Simulation summary

At the HSEsol level, a (010)-oriented film of calcium difluoride (t ≈ 7 Å, outermost F atoms replaced with H) shows a theoretical VBM–CBM gap of 5.66 eV.
According to DFT-LDA, GaAl3O6 (R3) has a theoretical VBM–CBM gap of 4.90 eV. As measured, GaAl3O6 (alloy, R-3c) has a band gap of 7.88 eV (film, XPS energy-loss onset).
According to DFT (PBEsol), a sheet of Ga2TeS has a theoretical VBM–CBM gap of 0.93 eV.
According to DFT (PBEsol), a H4NBr phase IV(110) slab (5.6-Å-thick slab) has a theoretical VBM–CBM gap of 3.90 eV.